When PdSi$_{2}$Ti in #11 is calculated with PBEsol, the unit cell dimension a is 4.869 Å, the unit-cell parameter b is 3.518 Å, the unit-cell parameter c is 6.869 Å, the ρ$_{calc}$ is 5.951 g cm⁻³, the mean nearest-neighbour (NN) spacing is 2.420 Å and the β (conventional cell) is 93.36 °.
We ran PBE+D3(BJ) on MoReS$_{2}$Te$_{2}$ in #156 (biaxially strained by -3% in the (0001) plane) and found that its unit cell dimension a is 3.185 Å, its unit-cell parameter c is 13.13 Å, its ρ$_{calc}$ is 8.654 g cm⁻³, its mean nearest-neighbour (NN) spacing is 2.496 Å, its d$_{min}$(S–first shell) is 2.352 Å and its longest center-to-vertex distance in the S coordination polyhedron is 2.386 Å.
When Pt$_{2}$Se$_{4}$Te$_{2}$V in #164 (under 2 GPa) is calculated with PBE+D3(BJ), the unit cell dimension a is 3.790 Å, the unit-cell parameter c is 15.17 Å, the ρ$_{calc}$ is 8.907 g cm⁻³, the mean nearest-neighbour (NN) spacing is 2.570 Å, the d$_{min}$(Se–first shell) is 2.557 Å and the longest center-to-vertex distance in the Se coordination polyhedron is 2.562 Å.
When orthorhombic GeS in Pnma (-2% uniaxial strain along [001]) is calculated with rev-vdW-DF2, the unit cell dimension a is 10.59 Å, the unit-cell parameter b is 3.716 Å, the unit-cell parameter c is 4.191 Å, the ρ$_{calc}$ is 4.216 g cm⁻³, the mean nearest-neighbour (NN) spacing is 2.455 Å and the d$_{min}$(Ge–first shell) is 2.455 Å. Experiment gives GeS (Pnma) a = 10.47, b = 3.641, c = 4.297 Å (diffraction, on the paper's own axes). Experiment gives unstrained GeS (Pnma) a density of 4.24 g/cm³ (single crystal, 298 K).
We ran PBE+D3(BJ) on ordered SnS$_{1.5}$Se$_{0.5}$ in #156 and found that its unit cell dimension a is 3.709 Å, its unit-cell parameter c is 23.51 Å, its ρ$_{calc}$ is 4.893 g cm⁻³, its mean nearest-neighbour (NN) spacing is 2.619 Å, its d$_{min}$(S–first shell) is 2.593 Å and its longest center-to-vertex distance in the S coordination polyhedron is 2.597 Å.
We ran PBEsol on LaBiTi2O6 in R32 (at 7.5 GPa) and found that its unit cell dimension a is 5.594 Å, its unit-cell parameter c is 12.80 Å, its ρ$_{calc}$ is 7.747 g cm⁻³ and its mean nearest-neighbour (NN) spacing is 2.057 Å.
We ran PBE on Al$_{4}$MoNi$_{15}$ in #123 and found that its unit cell dimension a is 3.573 Å and its unit-cell parameter c is 17.79 Å.
When AlB2-type NbB2 in P6/mmm (+0.5% uniaxial strain along [1-100]) is calculated with r²SCAN, the unit cell dimension a is 3.113 Å, the unit-cell parameter c is 3.316 Å, the ρ$_{calc}$ is 6.851 g cm⁻³, the mean nearest-neighbour (NN) spacing is 2.009 Å, the d$_{min}$(B–first shell) is 1.792 Å and the longest center-to-vertex distance in the B coordination polyhedron is 1.800 Å. When unstrained NbB2 (hexagonal, P6/mmm) is measured, a = 3.111 Å and the density is 6.98 g/cm³.